Calculated properties

crystal, symmetry, functional, result, experiment
O₂Si, #140, r²SCAN+D3, highest Γ-point phonon frequency without LO–TO splitting 1055 cm⁻¹; wavenumber of the most intense Raman band 866 cm⁻¹; differential Raman cross-section per unit volume of the most intense peak above 50 cm⁻¹ 96.4 10⁻⁹ per cm and steradian; contribution of the strongest Raman mode to the total peak area above 50 cm⁻¹ (without longitudinal optical modes) 74 %; Raman efficiency summed over all non-longitudinal modes above 50 cm⁻¹ 131.1 10⁻⁹ per cm and steradian, "O2Si (rutile (stishovite), P42/mnm): highest zone-centre phonon = 967 cm⁻¹ (Raman scattering)"
Li₆PTl₂, #164, r2SCAN, highest Γ-point phonon frequency without LO–TO splitting 419 cm⁻¹; lowest optical phonon frequency 68 cm⁻¹; r.m.s. frequency √⟨ω²⟩ of the vibrational modes 246 cm⁻¹, -
La2Zr2O7, Fd-3m, r2SCAN, "highest Γ-point phonon frequency without LO–TO splitting 737 cm⁻¹; position of the strongest Raman peak between 120 and 400 cm⁻¹ 293 cm⁻¹; differential Raman cross-section per unit volume of the most intense peak between 120 and 400 cm⁻¹ 366.4 10⁻⁹ per cm and steradian; total Raman dS/dΩ (non-LO modes, 120–400 cm⁻¹) 479.3 10⁻⁹ per cm and steradian; area of the dominant Raman band in the 120–400 cm⁻¹ window normalised to the whole-spectrum area 65 %", -
CaH₂Sr, #166, r2SCAN, highest Γ-point phonon frequency without LO–TO splitting 699 cm⁻¹; lowest optical phonon frequency -183 cm⁻¹, -